DFT results

RPA@r2SCAN run on Nb₅V₂ (R3̄m) finished: formation energy per atom = 0.04 eV/atom
DFT-PBEsol run on DyCuPb (P6₃mc) finished: lattice parameter a = 4.555 angstrom, c = 7.331 angstrom, D_calc = 10.92 g cm⁻³, nearest-neighbor distance averaged over all atoms = 2.791 angstrom [experiment: a = 4.571, c = 7.345 Å (X-ray diffraction)]
rev-vdW-DF2 run on Hf2NbSe6 (C2/m) finished: average nearest-neighbor distance at the 6-coordinate Nb site = 2.627 angstrom
r2SCAN+D3(BJ) run on gold(III) fluoride (C2/m), on the lattice of CuF3 (remark: doubtful: a missing or small moment may come from starting with too little spin, or none) finished: average DOS within approximately ±0.2 eV of the Fermi level = 0.332 states/eV per atom
DFT-PBEsol run on IrPd₃ (Pm3̄m) (remark: doubtful) finished: average electron speed at the Fermi level = 3.226 10⁵ m/s
PBEsol+DMFT run on NbSn₂S₂Se₄ (P3m1) finished: long-time d-shell moment in the paramagnet (maximum over sites) = 0.347 μ_B, largest equal-time local magnetic moment of any d shell = 1.705 μ_B, effective mass enhancement = 1.167
SevenNet-0 (machine-learned potential) run on Mg₃HgZnS₅ (R3m) finished: lowest q = 0 optical phonon frequency ν_opt (minus sign if imaginary) = 29.01 cm⁻¹
DFT-HSE06 run on SrPb₅Te₆ (C2/m), -3% biaxial strain in the (001) plane finished: longest Sr–neighbour distance in the first coordination sphere = 3.285 angstrom, out-of-plane strain normal to (001) = 3.142 %